Simulation summary

ZnCd2O3 in Cc / r2SCAN meta-GGA / mean atomic volume: 15 Å^3/atom
barium gallium antimonide (BaGa2Sb) in #99 / r2SCAN meta-GGA / mean atomic volume: 30 Å^3/atom
ZrTa2Hf3 in P4/mmm / revTPSS / mean atomic volume: 20 Å^3/atom
ordered Si0.5Ge0.5 in #186 / GFN1-xTB (tight binding) / mean atomic volume: 23 Å^3/atom
Cu2AlBSe4 in #82 / mBEEF / mean atomic volume: 19 Å^3/atom
calcium scandium telluride (CaSc2Te3) in #164 / r2SCAN meta-GGA / mean atomic volume: 28 Å^3/atom
hafnium cobalt nickel silicide (HfCoNiSi3) in #160, at p = 8 GPa / r2SCAN-L / mean atomic volume: 14 Å^3/atom
CaGa2SiP2N2 in Fmm2 / DFT (PBEsol) / mean atomic volume: 16 Å^3/atom
NaLiSeO4 in #216 / HSE06 hybrid DFT / mean atomic volume: 18 Å^3/atom
yttrium lutetium niobium oxide (YLuNb2O8) in #5 / SCAN+rVV10 / mean atomic volume: 12 Å^3/atom
intermetallic Ta2Ru3 in #139 / DFT (PBEsol) / mean atomic volume: 15 Å^3/atom
PtClBr3 in #9 / HSE06+D3(BJ) / mean atomic volume: 26 Å^3/atom
barium lead lutetium oxide (BaPbLu4O8) in #38, -1.5% biaxial strain parallel to (001) / r2SCAN meta-GGA / mean atomic volume: 14 Å^3/atom
Rh in R-3m / HSE06 hybrid DFT / mean atomic volume: 14 Å^3/atom; vs measured: Rh (Fm-3m): volume = 13.75 Å³/atom (diffraction)
CaTlInBrCl3 in #8 / PET-OMAD-S (machine-learned potential) / mean atomic volume: 31 Å^3/atom
ZnCd3SSe2Te in #8 / DFT (PBEsol) / mean atomic volume: 27 Å^3/atom
intermetallic HfScAu8Zn2 in #2 / DFT (PBEsol) / mean atomic volume: 17 Å^3/atom
intermetallic NiAu3In8 in #221 / vdW-DF-cx / mean atomic volume: 23 Å^3/atom
intermetallic Nb6PtAl in #200 / DFT (PBEsol) / mean atomic volume: 17 Å^3/atom
monoclinic HfO2 in P21/c, at 4 GPa / HSE06 hybrid DFT / mean atomic volume: 11 Å^3/atom; vs measured: HfO2 (P21/c) at ambient pressure: volume = 11.53 Å³/atom (diffraction)
intermetallic Na2CuBi in #63 / HSE06 hybrid DFT / mean atomic volume: 26 Å^3/atom
rubidium sodium magnesium phosphide (RbNaMg2P2) in #99 / r2SCAN meta-GGA / mean atomic volume: 25 Å^3/atom
La4SnSe3 in I4/mmm, +0.8% uniaxial strain along [100] / DFT (PBEsol) / mean atomic volume: 29 Å^3/atom
Pb4SSe2Te in #160 / SOGGA11 / mean atomic volume: 29 Å^3/atom
B2 ScPt in Pm-3m / DFT-LDA / mean atomic volume: 17 Å^3/atom; vs measured: volume = 17.45 Å³/atom (diffraction)
Zn3SeTe2 in #44 / DFT (PBEsol) / mean atomic volume: 26 Å^3/atom
intermetallic SrCu2 in #141 / HSE06 hybrid DFT / mean atomic volume: 23 Å^3/atom
NiSiP in #216 / DFT-LDA / mean atomic volume: 13 Å^3/atom
KNa2SbO4 in I-42m / PET-OMAD-S (machine-learned potential) / mean atomic volume: 16 Å^3/atom
cadmium lead sulfide (Cd4PbS5) in #139 / DFT (PBEsol) / mean atomic volume: 21 Å^3/atom
ordered Al0.5In0.5O in #107, +2% strain applied along the [110] axis / r2SCAN+D4 / mean atomic volume: 15 Å^3/atom
ordered Ga0.4Al0.6Sb in #5 / BEEF-vdW / mean atomic volume: 31 Å^3/atom